Computed values

## TiV3C [Pnma], compare: elements
PBEsol results
GGA-PBEsol atomic volume: 11.75 A^3/atom
E_form at the PBEsol level: -0.324 eV/atom

## wurtzite-stannite Cu2MgSiSe4, compare: mixture
PBEsol results
GGA-PBEsol atomic volume: 21.58 A^3/atom
E_form at the PBEsol level: -0.517 eV/atom
observed: volume = 21.98 Å³/atom (293 K, diffraction)